crystal; symmetry; system; method; remark; result; observed
Cd4MnSe5; R3m; at 2 GPa; MACE-MPA-0 (machine-learned potential); -; volume 28 Å³ per atom; -
Cs2Zn3N2O; P6/mmm; -; DFT-PBE; -; volume 30 Å³ per atom; -
L12 Pd3Fe; -; -; PW91; -; "density of states within about 0.2 eV of the Fermi level 0.838 states/eV per atom; spin polarisation near the Fermi level -47.33 %; largest spin moment on one atom 3.223 μB"; ordered moment 3 μB (for Fe, atomically ordered, neutron diffraction)
Na2SbNbO6; P4/mmm; -; DFT-PBEsol; -; formation energy -2.0 eV per atom; -
Pb3Sn; R3m; -; DFT-PBE; -; elastic Debye temperature 119.5 K; -
In5GaN6; P31m; -; DFT-r2SCAN; -; elastic Debye temperature 414.2 K; -
CaInAs; P63/mmc; -; DFT (LDA); -; volume 24 Å³ per atom; -
MoSSe; P-3m1; -; PBE+D3(BJ); -; "density 6.200 g/cm³; mean distance to the nearest neighbour 2.444 Å; lattice constant a 3.212 Å; lattice constant c 12.41 Å; mean distance from the Mo site to its 6 nearest neighbours 2.464 Å"; -
HfSnSe4; Cm; -; DFT-PBEsol; -; density of states within about 0.4 eV of the Fermi level 0.383 states/eV per atom; -
lead zirconate titanate 50/50; P4/mmm; -; DFT-PBE; -; volume 14 Å³ per atom; -
Li3Ag; P63/mmc; -; DFT-PBEsol; -; volume 16 Å³ per atom; -
Ca2MoWO8; I-4; -; DFT-PBE; -; formation energy -2.6 eV per atom; -
Ni2GaSb; Pmn21; +2.4% uniaxial strain along [001]; DFT-PBEsol; -; volume 15 Å³ per atom; -
Si2CGe; R3m; -; PET-OMat-S (machine-learned potential); -; volume 15 Å³ per atom; -
BaSrHfTiO6; Cm; +2% uniaxial strain along [001]; DFT-r2SCAN; -; volume 13 Å³ per atom; -
Rb4CuPBr3; P-6m2; at 1 GPa; DFT-PBE; -; magnetic moment 0.0 μB per atom; -
NbNiSi; F-43m; -; LAK; -; volume 16 Å³ per atom; -
CoNiO2; P2/m; -2% biaxial strain in the (010) plane; DFT-PBE; -; volume 9 Å³ per atom; -
MgZn4O5; R3m; -; SevenNet-0 (machine-learned potential); -; lowest optical phonon at the zone centre (negative if imaginary) 56.86 cm⁻¹; -
stishovite (SiO2); P42/mnm; +4.5% uniaxial strain along [110]; BKS (force field); -; volume 8 Å³ per atom; unstrained SiO2 (P42/mnm): volume 7.77 Å³/atom (300 K, diffraction)
ScInAlN3; Imm2; -; SevenNet-l3i5 (machine-learned potential); without LO-TO splitting; highest zone-center phonon 587 cm⁻¹; -
YInAlGaO6; R3; +0.5% biaxial strain in the (0001) plane; DFT-PBEsol; -; "hole mass (harmonic mean over directions) 2.116 m_e; energy relative to the unstrained cell 0.696 meV/atom; mean in-plane stress, positive in tension 2.080 GPa"; -
smithsonite (ZnCO3); R-3c; at 10 GPa; DFT-PBEsol; -; change in volume -6.556 %; -
CeZn5; P6/mmm; -; PET-OMat-S (machine-learned potential); -; volume 18 Å³ per atom; volume 18.21 Å³/atom (diffraction)
Cd2AsCl; P3m1; -; PBE+D3(BJ); -; formation energy -0.3 eV per atom; -
NiAl2B6; R-3m; -; MACE-MPA-0 (machine-learned potential); -; formation energy 0.0 eV per atom; -
CoNiTe2; P-3m1; -; DFT-r2SCAN; -; "density of states within about 0.2 eV of the Fermi level 0.678 states/eV per atom; mean Fermi velocity 3.578 10⁵ m/s"; -
CuCd4As3; P-6m2; at 2 GPa; SCAN; -; density of states within about 0.2 eV of the Fermi level 0.304 states/eV per atom; -
WN2; P63/mmc; +2.4% uniaxial strain along [0001]; PBE0@PBE; -; calculated band gap 2.3 eV; -
W3MoSe5Te3; P3m1; +3% shear strain between [11-20] and [0001]; GLLB-SC; doubtful; hole mass (harmonic mean over directions) 0.754 m_e; -
CoCr2VO6; C2; -; PBE+U; -; "lattice constant a 9.758 Å; lattice constant b 5.056 Å; lattice constant c 8.874 Å; β of the conventional cell 108.5 °"; -
alpha-GeTe; R3m; -1.6% biaxial strain in the (10-10) plane; DFT-PBE; -; "energy relative to the unstrained cell 2.777 meV/atom; mean in-plane stress, positive in tension -0.964 GPa"; -